Calculated properties

Within PBE, the (11-20) surface of rhombohedral lead cadmium telluride (PbCdTe2) in R-3m (8.8-Å-thick slab) (remark: doubtful: it includes the strain energy of another functional's geometry) is found to have a surface energy σ of 0.12 J/m^2.
Within LAK, a hexagonal titanium dioxide(10-11) slab in P6222 (3.9-Å-thick slab) is found to have a calculated E_gap of 3.11 eV. Experiment gives bulk TiO2 (tetragonal) a band gap of 3.1 eV.
A nanosheet of orthorhombic Bi4O4Cl3Br in Amm2 (1-layer slab) was studied in r2SCAN+D4, where its electron affinity (EA) equals 4.61 eV.
Within LAK, a rhombohedral BiNaSeTe(11-20) slab in R3m (8.7-Å-thick slab) is found to have a calculated smallest valence-to-conduction band gap at the same k-point of 1.813 eV.
Within PBEsol, Zn substituting for Au (site 2 of 2) in Au3Cu3Sn2 in Amm2 (8.33% Zn) is found to have a cell length a of 4.242 Å, a lattice constant b of 5.867 Å, a lattice constant c of 10.65 Å, a mean distance between the dopant and its 12 nearest neighbours of 2.873 Å and a relative change in mean atomic volume of 0.246 %.
monoclinic B12GeC2 in Cm was studied in PBEsol, where its ρ_calc equals 3.127 g cm⁻³, its mean nearest-neighbour distance equals 1.655 Å, its cell length a equals 8.900 Å, its lattice constant b equals 5.701 Å, its lattice constant c equals 5.568 Å and its angle between the a and c axes of the conventional cell equals 121.7 degrees.
Within LDA, the (110) surface of tetragonal rubidium potassium chloride (RbKCl2) in P4/mmm (6.3-Å-thick slab) is found to have a surface energy σ of 0.17 J/m^2.
The (10-10) surface of rhombohedral magnesium zinc oxide (MgZnO2) in R-3m (4.4-Å-thick slab) was studied in LDA, where its electron affinity (EA) equals 3.66 eV.
A (101) film of HfO2 (about 9 Å thick, with Se for the outermost O) was studied in TPSS, where its ionisation energy equals 5.88 eV.
Within PBE, substitutional gallium on the silicon site (site 1 of 3) in rhombohedral SnSi3Ge4 in R3m (1/12 substitution) is found to have a N(E) within ~0.4 eV of E_F of 0.091 states/eV per atom.
A neutral Sn interstitial in SnSi3C4 in P-43m (32-atom cell) was studied in PBE, where its maximum displacement of a host atom from its unrelaxed position equals 1.758 Å.
an orthorhombic lithium indium selenide(010) slab (12.8-Å-thick slab) was studied in r2SCAN+rVV10 (remark: doubtful: it includes the strain energy of another functional's geometry), where its surface energy σ equals 0.51 J/m^2.
an orthorhombic zirconium titanate(010) slab in P21212 (10.3-Å-thick slab) was studied in PBE, where its mean nearest-neighbour distance equals 1.905 Å, its extent of the slab's atomic coordinates along the surface normal equals 9.411 Å and its minimum nearest-neighbour distance equals 1.822 Å.
Within PBEsol, monoclinic WTiGe2Si2 in C2 is found to have an average volume per atom of 14.4 A^3/atom.
The (11-20) surface of hexagonal tantalum tungsten nitride (TaWN2) in P-6m2 (8.7-Å-thick slab) was studied in PET-OMat-S (machine-learned potential), where its surface energy σ equals 2.01 J/m^2.
The (10-10) surface of wurtzite AlN in P63mc (5.4 Å film) was studied in PBE+D3(BJ), where its calculated smallest valence-to-conduction band gap at the same k-point equals 2.667 eV. In experiments on bulk AlN (adamantine, P63mc), the band gap is 6.2 eV (300 K).
Within PBE, a zincblende gallium phosphide(110) slab in F-43m (5.8-Å-thick slab) is found to have an ionisation energy of 5.41 eV. Experiment gives the (110) surface of GaP (F-43m) an ionisation energy of 5.95 eV ((110) face).
an α-sodium disulfide(10-10) slab (17.7-Å-thick slab) was studied in LDA, where its electron affinity (EA) equals 3.75 eV.
Within r2SCAN, the (11-20) surface of ScCu2N2Cl in P-6m2 (7.9 Å film) is found to have a mean nearest-neighbour distance of 2.023 Å, an extent of the slab's atomic coordinates along the surface normal of 7.678 Å and a minimum nearest-neighbour distance of 1.901 Å.
The (11-20) surface of MgCdSSe in R3m (8.3 Å film) was studied in WC, where its ionisation energy equals 6.21 eV.
Within r2SCAN, the (11-20) surface of ZrTiC2 in R-3m (4.8 Å film) is found to have a workfunction of 3.65 eV.
A neutral tungsten vacancy (site 2 of 2) in trigonal tantalum tungsten molybdenum sulfide (TaW2MoS8) in P3m1 (vs. pure elements, 36 atoms/cell) was studied in PET-OMat-S (machine-learned potential) (remark: doubtful: it includes the strain energy of another functional's geometry), where its formation enthalpy equals 5.73 eV.
tetragonal V10B4PbSi in I422 was studied in PET-OMAD-S (machine-learned potential), where its G_VRH equals 133.9 GPa, its VRH-averaged elastic modulus E equals 326.9 GPa, its Γ-point frequency of the computational cell's topmost phonon branch equals 639.6 1/cm, its ΔE_mix vs. I4/mcm V5B2Si and I4/mcm V5B2Pb equals 23.95 meV per atom, its polycrystalline Poisson's ratio ν (Hill average) equals 0.221 and its v_L (polycrystal) equals 7.307 km/s.
Within BLYP, the (110) surface of zinc-blende GaN in F-43m (9.7 Å film) is found to have an ionisation energy of 5.60 eV. Experiment gives GaN (P63mc) an ionisation energy of 7.5 eV (p-type; sum of electron affinity and band gap).
Within rev-vdW-DF2, rhombohedral SnPS3 in R-3 (remark: doubtful: differences from other cells or methods may come from unequal k-meshes, smearings or other settings) is found to have an electron band mass of 0.38 m_0.
a rhombohedral B2NP(11-20) slab in R3m (8.7-Å-thick slab) was studied in PBE, where its calculated smallest valence-to-conduction band gap at the same k-point equals 0.976 eV.
Within PBEsol, orthorhombic GeCu2O4 in Fddd is found to have a largest on-site spin moment of 0.533 Bohr magnetons. As measured, GeCu2O4 (I41/amd) has an ordered moment of 0.89 μB (for Cu, 2 K, neutron powder diffraction).
Within PET-OMAD-S (machine-learned potential), monoclinic Cd2Mg2Se3S in Cm is found to have a shear sound speed (polycrystalline) of 1.786 km/s and a Debye characteristic temperature from elastic data of 201.8 K.
A neutral arsenic vacancy in orthorhombic Ta2AsP in Imm2 (vs. pure elements, 36 atoms/cell) was studied in PBE, where its formation enthalpy equals 3.76 eV.
cubic tantalum gold antimonide (Ta6AuSb) in Pm-3 was studied in SevenNet-0 (machine-learned potential), where its Γ-point frequency of the computational cell's topmost phonon branch equals 171.1 1/cm.
Within PBE, the (11-20) surface of trigonal yttrium lutetium oxide (YLuO3) in P3m1 (7.3-Å-thick slab) is found to have an ionisation energy of 4.43 eV.
orthorhombic AgCuNi2Y4Mg2 in Amm2 was studied in PBE, where its ΔH_f equals -0.35 eV/atom.